Calculated properties

Q: What does DFT (PBEsol) give for a neutral Pt-on-Ge antisite in PtPdGeSi in Pmn21 (32-atom cell)?
A: The average displacement of first-nearest-neighbor atoms away from the defect site is 0.045 angstrom and the maximum displacement of a host atom from its unrelaxed position is 0.295 angstrom.

Task: estimate the DFT (PBE) result for Cs2SnBrCl2I3 in Cm.
Answer: largest normal-mode wavenumber at the simulation cell's Brillouin-zone center 255.5 cm^-1 and enthalpy of mixing ΔH_mix from the Fmm2 end members Cs2SnCl3I3 and Cs2SnBr3I3 0.024 meV per atom

Q: What does GLLB-SC give for tetragonal SeTl (101) (10.8 Å film)?
A: The computed direct gap Eg,dir is 1.638 eV.
In the lab, bulk SeTl (I4/mcm) shows a smallest direct gap of 0.99 eV (in the basal plane, polarised optical measurement).

Task: estimate the r2SCAN+rVV10 result for an isolated sheet of GeSb2Te4 in #160 (2 layers) (remark: doubtful).
Answer: conduction band minimum below the vacuum level 5.1 eV

Task: estimate the MACE-MPA-0 (machine-learned potential) result for the neutral O interstitial (O_i) in N2SiZn in #160 (28-atom cell, from the pure elements).
Answer: ΔEf -0.8 eV

Q: What does PBE+D3(BJ) give for an isolated sheet of ordered Sn0.5Ge0.5Se2 (remark: doubtful: the gap is so narrow that the bands may be inverted)?
A: The electron effective mass is 0.35 m_0.

Task: estimate the PET-OMat-S (machine-learned potential) result for a Ga dopant on a Si site (GaSi) in A15 Mo3Si (1 in 8).
Answer: substitutional energy 0.7 eV

Q: What does DFT (PBEsol) give for the (110) surface of MgO in Fm-3m (11.9 Å film)?
A: The surface energy per unit area is 2.3 J/m^2.
As measured, MgO (Fm-3m) has a mean surface energy of 1.2 J/m² (298 K).

Q: What does DFT (PBEsol) give for ordered ZnTe0.75S0.25 in #215?
A: The birefringence n∥ − n⊥ relative to the optic axis is 0.000.

Q: What does DFT (PBEsol) give for a thin film exposing the (001) face of AsF6Na (about 8 Å thick (on the ordered crystal's own axes), with Cl for the outermost F)?
A: The computed band gap is 3.7 eV.

Task: estimate the r2SCAN meta-GGA result for As2LaPd2 (100) in #139 (4.3 Å film).
Answer: density of states within about 0.2 eV of the Fermi energy 0.497 states/eV per atom

Q: What does DFT (PBE) give for Pt at a substitutional site (PtFe) in ferrite (Fe) (1 in 32)?
A: The cell parameter a is 2.854 angstrom, the mean dopant-site bond length (CN = 8) is 2.533 angstrom and the relative change in volume per atom is 2.608 %.

Q: What does AM05 give for AgB2F8Rb in #38 (remark: doubtful: the cell and its end members may not have kept one structure)?
A: The enthalpy of mixing ΔH_mix from the Cmcm end members RbBF4 and AgBF4 is 20.49 meV per atom.

Task: estimate the revPBE result for Pt3S2Se4 in #164.
Answer: density of states within about 0.4 eV of the Fermi energy 0.218 states/eV per atom

Task: estimate the DFT (PBEsol) result for Lu2Si4TaNbO16 in P-4m2.
Answer: average ε∞ 4.310, polarization-averaged long-wavelength refractive index 2.076 and birefringence n∥ − n⊥ relative to the optic axis 0.086

Q: What does DFT (PBE) give for a Li dopant on a Zn site (LiZn) in Mg2O3Zn in #15 (1 in 6) (remark: doubtful)?
A: The total magnetic moment per cell is 0.388 μB and the maximum site-projected spin moment is 0.037 μB.